At the WC level, B2 ScRu (-3.6% uniaxial deformation along [001]) (remark: without LO-TO splitting) shows a highest optical phonon frequency at Γ of 224 1/cm.
At the HSE06 level, Pb4SSeTe2 (Pm) (at 0.5 GPa) shows a calculated E_gap of 0.88 eV.
At the r2SCAN level, W6AlSiC4 (P-6m2, no. 187) shows a ΔEf of 0.17 eV/atom.
At the r2SCAN+D3(BJ) level, ReSTe (R3m) shows a crystallographic density Dx of 9.282 g/cm3, a ⟨dNN⟩ of 2.494 Å, a lattice parameter a of 3.279 Å, a cell length c of 19.93 Å and an average distance from the Re site to its 6 nearest neighbors of 2.562 Å.
According to AM05, HfNb2N3 (P-3m1) has an electronic density of states near the Fermi level (within about 0.2 eV) of 0.403 states/eV per atom.
At the HSE06@PBE level, Al2PSb (P3m1, no. 156) (-1.5% uniaxial deformation along [11-20]) shows a calculated smallest valence-to-conduction band gap at the same k-point of 0.865 eV.
According to PBE+D3(BJ), Si2CN4 (Aea2, no. 41) ((001) in-plane biaxial strain of +3.6%) has a hole effective mass mh* harmonically averaged over directions of 1.596 m₀.
According to rev-vdW-DF2, WGeSiO6 (P2, no. 3) (P = 9 GPa) has a lattice parameter a of 5.224 Å, a b lattice parameter of 4.151 Å, a cell length c of 5.794 Å, a crystallographic density Dx of 5.202 g/cm3, a ⟨dNN⟩ of 1.677 Å and a minimum distance from W to its nearest neighbors of 1.746 Å.
According to LDA, a sheet of VS2 (remark: doubtful) has a magnetic moment per atom of 0.00 μB/atom.
At the r2SCAN level, PdPtSi2 (Pmn21, no. 31) (ε_biax = +3% in the (001) plane, all other strains zero) shows a ⟨dNN⟩ of 2.443 Å, a minimum distance from Pd to its nearest neighbors of 2.428 Å and a longest Pd–neighbour distance in the first coordination sphere of 2.982 Å.
In the lab, Ta2O5 (phase not stated) shows a band gap of 3.85 eV (crystalline). According to HSE06@PBE, Ta2O5 (I4/mmm, no. 139) has a calculated E_gap of 3.47 eV.
As measured, GdRu2SiC (Cmcm) has a volume of 15.17 Å³/atom (293 K, diffraction). At the PBE+U level, GdRu2SiC (Cmcm, no. 63) shows a volume per atom of 15.3 Å³ per atom.
At the Stillinger-Weber (force field) level, Hg3SSeTe (P3m1) shows a second-order elastic constant C44 of 16.25 GPa, a Poisson's ratio (Voigt–Reuss–Hill average) of 0.352, a polycrystalline longitudinal sound velocity of 3.001 km s⁻¹, a transverse sound velocity vt of the polycrystalline aggregate of 1.435 km s⁻¹ and an elastic-constant Debye temperature TD of 156.9 K.
At the r2SCAN level, Sr2Zr2Ir4Ga (C2/m, no. 12) shows an electronic density of states near the Fermi level (within about 0.2 eV) of 0.548 states/eV per atom.
As measured, unstrained MnB2 (P6/mmm) has a saturation moment per atom of 0.19 μB (per Mn atom, corrected for Mn3B4 impurity). According to LDA, MnB2 (P6/mmm, no. 191) ((0001) in-plane biaxial strain of -0.8%) has a magnetic moment per atom of 0.00 μB/atom.
At the HSE06@PBE level, InGaAlAs3 (Cm) (+0.5% uniaxial strain along [001]) shows a calculated smallest valence-to-conduction band gap at the same k-point of 1.262 eV.
According to r2SCAN, GeZr2SiO8 (Cmmm, no. 65) (Cmm2 ordering, 80% unlike pairs) has a ΔE relative to the Cmm2 ordered structure (60% unlike pairs) of 14.52 meV per atom.
According to PBE+U, Fe4MnO8 (C2/m, no. 12) has a highest spin moment of any atom of 4.540 μ_B.
According to SevenNet-l3i5 (machine-learned potential), CdZn3S4 (Amm2, no. 38) has a volume per atom of 22.7 Å³ per atom.
At the r2SCAN level, β-V2N shows an electronic density of states near the Fermi level (within about 0.2 eV) of 0.506 states/eV per atom.
According to PBEsol, MnZnS2 (Cm, no. 8) ((010) in-plane biaxial strain of -0.75%) has a volume per atom of 19.4 Å³ per atom.
At the revPBE level, Pd3Ni4 (R3m, no. 160) (ferromagnetic) shows a magnetic moment per atom of 0.50 μB/atom.
At the PBE level, In2ScAlO6 (Cm, no. 8) (-2% uniaxial deformation along [100]) shows a lattice parameter a of 11.49 Å, a b lattice parameter of 3.187 Å, a cell length c of 6.859 Å, a crystallographic density Dx of 5.425 g/cm3, a ⟨dNN⟩ of 1.993 Å and a minimum distance from Al to its nearest neighbors of 1.819 Å.
According to PBEsol, CaLa2TiO6 (R-3, no. 148) has a volume per atom of 13.4 Å³ per atom.